Calculated properties

With r²SCAN+rVV10, we obtain for Cs5(N3)Cl4 (P4/mmm) (remark: with a line 84% as strong at 165 cm⁻¹) a dominant Raman peak position (120–400 cm⁻¹ window) of 158 cm-1.
Calculations on BaCO3 (barium carbonate) (P63mc) (window: 120 400) with GGA-PBE yield a dominant Raman peak position (120–400 cm⁻¹ window) of 129 cm-1, an absolute Raman efficiency of the dominant line in the 120–400 cm⁻¹ window of 161.9 10⁻⁹ per cm and steradian, a differential Raman cross-section per unit volume summed over all non-LO lines between 120 and 400 cm⁻¹ of 293.2 10⁻⁹ per cm and steradian, a Raman peak area ratio A(strongest, 120–400 cm⁻¹)/A(total above 50 cm⁻¹) for non-LO modes of 44 % and a frequency of the highest optical mode at q = 0 neglecting LO–TO splitting of 1400 cm-1. Experiment gives BaCO3 (Pnma) a highest zone-centre phonon of 1520 cm⁻¹ (unpolarised Raman).
With r²SCAN, we obtain for Hg2SO4 (mercurous sulfate) (P2/c) (remark: with a line 83% as strong at 182 cm⁻¹) a dominant Raman peak position (120–400 cm⁻¹ window) of 138 cm-1.
With r²SCAN+D4, we obtain for BiCl3 (bismuth chloride) (P-3) (window: 120 400) a dominant Raman peak position (120–400 cm⁻¹ window) of 253 cm-1, an absolute Raman efficiency of the dominant line in the 120–400 cm⁻¹ window of 1975.8 10⁻⁹ per cm and steradian, a differential Raman cross-section per unit volume summed over all non-LO lines between 120 and 400 cm⁻¹ of 2915.9 10⁻⁹ per cm and steradian, an integrated intensity of the strongest Raman peak between 120 and 400 cm⁻¹ relative to the whole spectrum of 47 % and a frequency of the highest optical mode at q = 0 neglecting LO–TO splitting of 282 cm-1.
With r²SCAN, we obtain for MgSb2O4 (P42/mbc) (window: 120 400) a dominant Raman peak position (120–400 cm⁻¹ window) of 299 cm-1, an absolute Raman efficiency of the dominant line in the 120–400 cm⁻¹ window of 359.6 10⁻⁹ per cm and steradian, a differential Raman cross-section per unit volume summed over all non-LO lines between 120 and 400 cm⁻¹ of 854.3 10⁻⁹ per cm and steradian, an integrated intensity of the strongest Raman peak between 120 and 400 cm⁻¹ relative to the whole spectrum of 22 % and a frequency of the highest optical mode at q = 0 neglecting LO–TO splitting of 751 cm-1.
Calculations on orthorhombic cesium molybdate (window: 120 400) with r²SCAN yield a dominant Raman peak position (120–400 cm⁻¹ window) of 309 cm-1, an absolute Raman efficiency of the dominant line in the 120–400 cm⁻¹ window of 38.1 10⁻⁹ per cm and steradian, a differential Raman cross-section per unit volume summed over all non-LO lines between 120 and 400 cm⁻¹ of 126.6 10⁻⁹ per cm and steradian, an integrated intensity of the strongest Raman peak between 120 and 400 cm⁻¹ relative to the whole spectrum of 13 % and a frequency of the highest optical mode at q = 0 neglecting LO–TO splitting of 906 cm-1.